DFT results

* Ga4Cr2O9 [P-3c1, trigonal]: r2SCAN average volume per atom 10 Å³ per atom
* Ni2IO6 [C2, monoclinic]: r²SCAN+U average volume per atom 10 Å³ per atom
* MgHf3Co8 [P3m1, trigonal]: r2SCAN average volume per atom 13 Å³ per atom
* ScTe5 [Cmcm, orthorhombic]: vdW-DF-cx average volume per atom 32 Å³ per atom
* CsYO2 [P63/mmc, hexagonal]: r²SCANh average volume per atom 18 Å³ per atom
* Ba2Mg(BO3)2 [R-3m, rhombohedral]: HSE06 average volume per atom 12 Å³ per atom [observed: volume = 12.38 Å³/atom (diffraction)]
* MnFeAs [P-62m, hexagonal]: r2SCAN average volume per atom 14 Å³ per atom [observed: volume = 13.38 Å³/atom (diffraction)]
* β-gallium(II) sulfide: HSE06+D3 average volume per atom 21 Å³ per atom [observed: volume = 21.57 Å³/atom (diffraction)]
* Li4NiAl4Si4 [P-43m, cubic]: r2SCAN average volume per atom 16 Å³ per atom
* MgSn2O5 [Cmcm, orthorhombic]: r²SCANh average volume per atom 13 Å³ per atom
* Zn2InPN4 [I-4]: r²SCAN+rVV10 average volume per atom 11 Å³ per atom
* L12 niobium trialuminide: r²SCAN+rVV10 average volume per atom 16 Å³ per atom
* Cs2MgSnTe4 [I-42m]: r2SCAN average volume per atom 40 Å³ per atom
* Na2GeS3 [P21/c, monoclinic]: r2SCAN average volume per atom 23 Å³ per atom
* sodalite-type tetracalcium trialuminate: r²SCAN+rVV10 average volume per atom 15 Å³ per atom [observed: volume = 15.12 Å³/atom (diffraction)]
* Y2PbTe [R-3m]: r²SCAN+rVV10 average volume per atom 30 Å³ per atom
* FeGa3 (iron trigallide) [P42/mnm, tetragonal]: r2SCAN average volume per atom 16 Å³ per atom [observed: volume = 16.07 Å³/atom (diffraction)]
* MgIn2O4 [Imma]: r²SCAN+rVV10 average volume per atom 12 Å³ per atom
* Cs2Ce2Se5 [Cmce, orthorhombic]: r²SCAN+rVV10 average volume per atom 31 Å³ per atom
* baddeleyite-type lutetium oxyfluoride: r²SCAN+rVV10 average volume per atom 13 Å³ per atom
* ThMg [P4/nmm, tetragonal]: PBEsol average volume per atom 27 Å³ per atom
* SrOsSi [P4/nmm]: optB86b-vdW average volume per atom 23 Å³ per atom
* Mg2RuGe [Fm-3m]: r²SCAN+rVV10 average volume per atom 16 Å³ per atom
* CaCu3Ga2 [P6/mmm, hexagonal]: r2SCAN average volume per atom 16 Å³ per atom